Calculated properties

Task: estimate the r²SCAN result for SrTe (P63/mmc).
Answer: highest Γ-point phonon frequency without LO–TO splitting 165 1/cm, IR intensity ratio I$_{max}$/ΣI 63 %, band strength A of the most intense infrared absorption 201 km/mol per formula unit, total integrated infrared absorption intensity per unit volume 4.15 km/mol per Å³ and ν (strongest IR line) 110 1/cm

Task: estimate the r²SCAN+U+rVV10 result for Cu(BF$_{4}$)F (P$\bar{1}$).
Answer: modulus of rigidity 10 GPa and Young's modulus 27 GPa

Q: What does r²SCAN+rVV10 give for CsTlBr$_{3}$ (111) (Fm$\bar{3}$m)?
A: The IP is 5.05 eV.

Q: What does HSE give for CaBeAsP (P2$_{1}$/m)?
A: The computed minimum vertical gap between the valence and conduction bands is 0.80 eV.

Task: estimate the r²SCAN+rVV10 result for ZnGa$_{2}$GeP$_{4}$ (I$\bar{4}$2m).
Answer: modulus of rigidity 57 GPa and Young's modulus 140 GPa

Q: What does Boltzmann equation in PET-MAD, on a structure that the potential relaxed and DFT didn't give for CaCo2O4 (P2/m) (temperature: 300)?
A: The proportion of lattice thermal conductivity due to interband phonon tunnelling at room temperature (Boltzmann transport, machine-learned interatomic potential) is 1.00 %, the fraction of the scattering of heat-carrying phonons arising from four-phonon (4ph) processes at room temperature in a Boltzmann transport calculation with a machine learning interatomic potential (MLIP) is 4.0 %, the MLIP-BTE mean free path Λ$_{50}$ at 50% thermal conductivity accumulation at room temperature is 23.5 nm, the phonon thermal conductivity along a at room temperature from the BTE with MLIP force constants is 25.79 W/(m·K), the MLIP-based phonon thermal conductivity in the b direction at room temperature from Boltzmann transport theory is 30.67 W/(m·K) and the lattice contribution to the c-axis thermal conductivity at room temperature from Boltzmann transport theory with a machine learning potential (MLP) is 11.73 W/(m·K).

Task: estimate the r²SCAN result for Ti$_{11}$N$_{20}$ (P4/mmm).
Answer: ρ 4.03 g/cm³, E$_{compound}$ − E$_{competing}$ phases 130 meV atom⁻¹, cohesive energy per atom 6.04 eV atom⁻¹ and density of states at the Fermi level 0.40 per eV per atom

Task: estimate the r²SCAN result for CuSi$_{2}$BAs$_{4}$ (I$\bar{4}$2m).
Answer: modulus of rigidity 67 GPa and Young's modulus 163 GPa

Task: estimate the r²SCAN result for the (110) surface of MnFeSi2 (Fm-3m).
Answer: γ$_{surf}$ 1.35 J/m^2

Q: What does r²SCAN+D4 give for Hg2S2O7 (C2)?
A: The volume per atom is 14.5 A^3/atom.

Q: What does GGA-PBEsol give for La3Ni (Pnma)?
A: The net spin moment is 0.00 μ_B/atom.

Task: estimate the PBE0 result for RbTlEr4Ta2W4O24 (P2) (remark: 4f levels left out).
Answer: computed minimum vertical gap between the valence and conduction bands 5.24 eV

Q: What does r²SCAN give for monoclinic CaGa$_{2}$O$_{4}$?
A: The E$_{f}$ is -2.46 eV atom⁻¹.

Q: What does r²SCAN give for FeSi2 (P4/mmm)?
A: The volume per atom is 12.2 A^3/atom.
Experiment gives it a volume of 12.47 Å³/atom (diffraction).

Task: estimate the r²SCAN+rVV10 result for GaAl3As4 (P63mc).
Answer: bulk modulus 77 GPa

Task: estimate the r²SCAN result for Sc2NbMo2C4H (R3m) (spin-orbit: if heavy).
Answer: α²F-weighted log-average phonon energy from r2SCAN, including any correction for SOC 28.5 meV, intrinsic London penetration depth from r²SCAN, with any correction for spin-orbit coupling 83 nm, intrinsic coherence length ξ$_{0}$ (r²SCAN, SOC-corrected where applicable) 31 nm, relative spread of the superconducting gap over the Fermi surface (r2SCAN, with any SOC correction) 43 % and product λ⟨ω²⟩ of EPC constant and mean square phonon frequency in r2SCAN, with any SOC correction 1490 meV²

Task: estimate the r²SCAN result for the (10-1) surface of KCaCdAlS4 (Pc).
Answer: γ$_{surf}$ 0.42 J/m^2

Q: What does r²SCAN give for BaBi$_{3}$O$_{4}$SeI (010) (Pmn2$_{1}$)?
A: The γ$_{surf}$ is 0.28 J/m^2.

Task: estimate the isotropic Eliashberg theory in r²SCAN result for Ti8N7 (P-3m1).
Answer: isotropic Migdal–Eliashberg critical temperature 4.3 K

Q: What does r²SCAN give for the (11-2) surface of Hf3TiNi4Ge4 (Pm) (no spin)?
A: The γ$_{surf}$ is 2.06 J/m^2.

Q: What does HSE give for GeO$_{2}$ (P2/m)?
A: The E$_{f}$ is -1.65 eV atom⁻¹.
Experimentally, GeO2 (phase not stated) has a formation enthalpy of -580 kJ/mol (298 K).

Q: What does r²SCAN+U+rVV10 give for Cu$_{2}$TiO$_{3}$ (Pmmn)?
A: The min. optical phonon freq. is 47 1/cm, the highest Γ-point phonon frequency including LO–TO splitting is 854 1/cm, the total bandwidth of hyperbolic dispersion is 345 1/cm and the lowest polar phonon frequency is 89 1/cm.

Q: What does Boltzmann equation in PET-OMat, on a structure that the potential relaxed and DFT didn't give for NdSBr (P2$_{1}$/c) (temperature: 300)?
A: The mean phonon thermal conductivity κ$_{ph}$ at room temperature from the Peierls-Boltzmann equation with a learned interatomic potential is 1.53 W/(m·K), the BTE-calculated κ$_{latt}$ in the direction of easiest heat flow at room temperature (ML interatomic potential) is 1.83 W/(m·K), the phonon thermal conductivity κ$_{ph}$ in the direction where it is lowest, from the Boltzmann equation with an ML potential at room temperature is 1.09 W/(m·K), the max/min LTC anisotropy at room temperature (MLIP-BTE) is 1.67, the directionally averaged lattice thermal conductivity κ$_{L}$ of the isotopically pure crystal at room temperature from the phonon BTE with an ML potential is 1.55 W/(m·K) and the phonon ⟨Γ/ω⟩ at room temperature (MLIP, BTE) is 2.60 %.

Q: What does HSE give for V$_{15}$F$_{32}$ (P$\bar{1}$)?
A: The computed band-gap energy is 0.19 eV.

Task: estimate the the Boltzmann equation for a metal (on r²SCAN's electron-phonon coupling, with PBEsol's spin-orbit correction) result for Ca$_{7}$LuPd$_{8}$ (Pm$\bar{3}$m) (spin-orbit: if heavy).
Answer: ρ$_{ph}$(300 K) from r2SCAN with any SOC correction 9.44 μΩ cm, electrical resistivity due to phonon scattering at room temperature in the direction of highest conductivity (r²SCAN plus any spin-orbit coupling correction) 9.44 μΩ cm, maximum-to-minimum directional resistivity ratio from r2SCAN with any spin-orbit coupling correction 1.00, electron MFP at room temperature (r²SCAN, incl. SOC correction if any) 26.0 nm and Drude relaxation time at room temperature 29.6 fs

Task: estimate the r²SCAN result for ScTa2CN2 (R-3m).
Answer: net spin moment 0.00 μ_B/atom

Task: estimate the r²SCAN+U result for Y$_{3}$CuO$_{6}$ (P$\bar{1}$).
Answer: highest Γ-point phonon frequency without LO–TO splitting 636 1/cm, IR intensity ratio I$_{max}$/ΣI 20 %, band strength A of the most intense infrared absorption 1559 km/mol per formula unit, total integrated infrared absorption intensity per unit volume 59.10 km/mol per Å³ and ν (strongest IR line) 336 1/cm

Q: What does PBE0 give for SrIF$_{5}$ (Cm)?
A: The volume per atom is 15.4 A^3/atom.

Task: estimate the r²SCAN result for Ba$_{2}$WO$_{5}$ (Pnma).
Answer: volume per atom 15.3 A^3/atom

Task: estimate the r²SCAN result for the (100) surface of BAs (P42/mnm).
Answer: IP 4.91 eV

Task: estimate the r²SCAN result for LiScNiGa (F$\bar{4}$3m) (spin-orbit: if heavy).
Answer: electrical resistivity due to phonon scattering at room temperature in the direction of highest conductivity (r²SCAN plus any spin-orbit coupling correction) 44.12 μΩ cm, maximum-to-minimum directional resistivity ratio from r2SCAN with any spin-orbit coupling correction 1.00, ρ$_{ph}$(77 K) from Ziman's formula (r2SCAN, with any SOC correction) 6.56 μΩ cm, (1/ρ)(dρ/dT) of the phonon-limited resistivity at room temperature in r2SCAN with any SOC correction 0.370 % per K, electron transport relaxation time τ$_{tr}$ at room temperature (Drude model, r2SCAN, incl. any SOC correction) 6.9 fs and plasma frequency ω$_{p}$ (r²SCAN, with any spin-orbit correction) 4.02 eV

Task: estimate the r²SCAN result for Sr3W2O7 (I4/mmm).
Answer: E$_{f}$ -2.64 eV atom⁻¹